Crystal	Symmetry	Theory	Result	measured
GeTe	P63mc	rVV10	total energy with respect to the NaCl-type structure 131.0 meV per atom	-
LiPC2O6	R32, #155	GGA-PBE	formation energy from the elements -1.2 eV atom⁻¹	-
Ag5PS4Cl2	Amm2, #38	GGA-PBEsol	atomic volume 21 Å³/atom	volume 21.53 Å³/atom (diffraction)
Eu2AgCuAs2	P-6m2, #187	MACE-MPA-0 (machine-learned potential)	C44 27.39 GPa; Poisson's ratio (Voigt–Reuss–Hill average) 0.278; polycrystalline P-wave velocity 3.542 km s⁻¹; aggregate shear-wave velocity VS 1.963 km s⁻¹; θD from elastic constants 228.7 K	-